crystal & symmetry & case & theory & remark & average volume per atom [Å3/atom] & measured \\
\hline
L12 FePt$_3$ & Pm$\bar{3}$m, cubic & - & DFT (PBEsol) & not the ground state & 14.3 & volume = 14.42 Å³/atom (diffraction) \\
LiAgGeS$_3$ & P2$_1$, monoclinic & under biaxial strain of +2% in the (001) plane & DFT (PBE) & - & 22.3 & - \\
CaZrPt$_4$ & F$\bar{4}$3m, cubic & - & DFT (PBEsol) & - & 17.7 & - \\
ordered Ga$_{0.75}$Al$_{0.25}$P$_{0.75}$Sb$_{0.25}$ & P3m1, trigonal & - & DFT-LDA & - & 22.0 & - \\
SnSi$_4$CGe$_4$ & R3m, rhombohedral & 3 GPa & LAK & - & 20.5 & - \\
Ga2TeSe & P3m1 & -0.8% biaxial strain in the (0001) plane & PET-OMat-S+D3(BJ) (machine-learned potential) & - & 26.8 & - \\
ordered Hg$_{0.5}$Zn$_{0.5}$Se$_{0.5}$Te$_{0.5}$ & R3m, rhombohedral & - & Stillinger-Weber (force field) & - & 28.2 & - \\
SrCd$_2$PSb & P3m1, trigonal & - & DFT (PBEsol) & - & 26.4 & - \\
Ag$_3$Sb & Pm$\bar{3}$m, cubic & 10 GPa & PET-OMat-S (machine-learned potential) & - & 17.9 & Ag3Sb (Pmm2) at ambient pressure: volume = 18.93 Å³/atom (diffraction) \\
TiSSe & P3m1, trigonal & - & PBE+D3(BJ) & - & 19.3 & - \\
CdSn$_2$O$_3$ & C2/m, monoclinic & +1.2% [010] uniaxial strain & r2SCAN meta-GGA & - & 17.8 & - \\
BaFe$_2$ZrO$_6$ & P4/mmm, tetragonal & - & DFT (PBEsol) & doubtful & 10.7 & - \\
In4P3As & Cm & - & r2SCAN meta-GGA & - & 26.4 & - \\
TiPtSe$_2$Te$_2$ & Pm, monoclinic & - & PBE+D3(BJ) & - & 22.7 & - \\
SrLuAl$_4$Ge$_4$ & P2/m, monoclinic & under biaxial strain of +1.6% in the (001) plane & PET-MAD-S 1.6 (machine-learned potential) & - & 21.9 & - \\
Sr₂SnRuO₆ & No. 87 & - & vdW-DF & - & 13.8 & - \\
In$_2$O$_2$Te & I4/mmm, tetragonal & - & DFT (PBE) & - & 18.2 & - \\
CdSnO$_2$ & P4mm, tetragonal & - & rev-vdW-DF2 & - & 17.4 & - \\
YIn$_2$N$_3$ & Immm, orthorhombic & under biaxial strain of +1.6% in the (001) plane & DFT (PBE) & - & 13.9 & - \\
Bi$_2$WO$_6$ & Aea2, orthorhombic & -1.6% [001] uniaxial strain & SevenNet-0 (machine-learned potential) & - & 14.4 & unstrained Bi2WO6 (Pca21): volume = 13.55 Å³/atom (diffraction) \\
ordered Sn$_{0.75}$Ge$_{0.25}$O$_2$ & Cm, monoclinic & - & optB88-vdW & - & 14.1 & - \\
In4AlP2Sb3 & Imm2 & -1% biaxial strain in the (001) plane & r2SCAN meta-GGA & - & 29.6 & - \\
In$_2$O$_3$ & R$\bar{3}$, rhombohedral & - & SevenNet-l3i5+D3(BJ) (machine-learned potential) & - & 13.8 & In2O3 (R-3c): volume = 12.61 Å³/atom (diffraction) \\
wurtzite ZnS & - & - & Stillinger-Weber (force field) & - & 19.7 & volume = 19.81 Å³/atom (diffraction) \\
CoFe & Cmmm & +3% uniaxial strain along [100] & PET-OMat-S (machine-learned potential) & - & 11.5 & unstrained CoFe (Pm-3m): volume = 11.66 Å³/atom (diffraction) \\
spinel Y2CdS4 & Fd-3m & +1% biaxial strain in the (001) plane & PET-OMAD-S (machine-learned potential) & - & 24.8 & - \\
Hf$_2$CAl & Imm2, orthorhombic & - & WC & - & 15.3 & - \\
TaVSe$_5$ & Pm, monoclinic & under biaxial strain of -1% in the (001) plane & PBE+D3(BJ) & - & 27.0 & - \\
HgSb$_3$ & Pm$\bar{3}$m, cubic & - & DFT (PBE) & - & 27.3 & - \\
MoWS4 & P-6m2 & - & PET-MAD-S 1.6+D3(BJ) (machine-learned potential) & - & 17.9 & - \\
defect chalcopyrite ZnGa2S4 & I-4 & - & CHGNet 0.3.0 (machine-learned potential) & - & 22.0 & - \\
cubic SrHfO$_3$ & Pm$\bar{3}$m, cubic & - & PET-OMAD-S (machine-learned potential) & - & 13.7 & - \\